Compound & Symmetry & System & measured & Functional & Result \\
\hline
CuPtNi2Al2 & Amm2 & - & - & HSE06 & density of electronic states g(E) within roughly 0.2 eV on either side of the Fermi level 0.290 states/eV per atom; Hill shear modulus 65.37 GPa; aggregate Young's modulus Y (VRH) 174.0 GPa; Hill-averaged Poisson ratio 0.331; longitudinal wave velocity of the polycrystalline aggregate 5.220 km/s; isotropic aggregate V$_{S}$ 2.626 km/s \\
CaCoGe & P4/nmm, no. 129 & at 9 GPa & - & HSE06 & cell volume per atom 17 Å³ per atom \\
KAgC$_{2}$ & P4$_{2}$/mmc, no. 131 & - & - & HSE06 & onset of the high-absorption region (α ≥ 10/μm) 4.226 eV; optical reflectivity at a wavelength of 589 nm 8.061 %; refractive index at 589 nm 1.793; Im(ñ) at 589 nm 0.000; refractive index at 193 nm 1.385; Im(ñ) at 193 nm 0.590 \\
N3Cl & Cmc21 & at 4 GPa & - & r2SCAN+D3(BJ) & electron effective mass m* 1.13 mₑ \\
C$_{6}$H$_{10}$Cl$_{4}$N$_{4}$Pd & P$\bar{1}$, no. 2 & - & - & HSE06+D3(BJ) & theoretical E$_{g}$ 3.5 eV \\
Ti$_{3}$MnPd$_{4}$ & P4/mmm, no. 123 & - & - & r2SCAN & cell parameter a 3.108 Å; length of lattice vector c 12.25 Å; ρ$_{calc}$ 8.758 g/cm^3; mean nearest-neighbor separation 2.625 Å; d$_{min}$(Pd–first shell) 2.628 Å; first-shell Pd bond distance (max.) 3.261 Å \\
W3BC3 & Imm2 & - & - & HSE06 & theoretical E$_{g}$ 0.0 eV \\
ZnSnO$_{3}$ & Amm2, no. 38 & - & ZnSnO3 (R-3): band gap 3.7 eV (powder, optical absorption) & LDA & theoretical minimum vertical band gap 0.303 eV \\